DFT-PBEsol predicts that wurtzite ZnTe (P63mc) (remark: without LO-TO splitting) has a highest zone-center phonon of 184 cm-1. In experiments on ZnTe (zinc blende, F-43m), the highest zone-centre phonon is 177 cm⁻¹ (single crystal, 300 K, off-resonance Raman). DFT-PBE predicts that spinel Sn3N4 has a calculated band gap of 0.21 eV. As measured, it has a band gap of 1.6 eV (powder, soft X-ray absorption and emission spectroscopy). DFT-r2SCAN gives HgCrV3O10 (C2/m) a calculated gap between filled and empty bands at the mesh's k-points, which can be wider than the band gap (0 if under 0.1 eV) of 0.13 eV. SevenNet-0 (machine-learned potential) predicts that LiSnN (P6_3mc) has a formation energy of -0.21 eV/atom. MACE-MPA-0 (machine-learned potential) predicts that TaW5Mo2 (Pm) (+1% biaxial strain in the (010) plane) has an energy relative to the unstrained cell of 5.067 meV/atom and a mean in-plane stress, positive in tension of 4.895 GPa. DFT-PBE predicts that SiO2 (Pna2_1) (-3% uniaxial strain along [001]) has an energy relative to the unstrained cell of 3.385 meV/atom and a uniaxial stress, positive in tension of -1.983 GPa. DFT-PBE predicts that SrTiO3 (P4mm) has a volume of 12.2 Å³/atom. When SrTiO3 (Pm-3m) is measured, the volume is 11.85 Å³/atom (diffraction). DFT (LDA) gives CoAuAg2 (Pmm2) (spins alternating (001) planes) a magnetic moment of 0.00 μB/atom.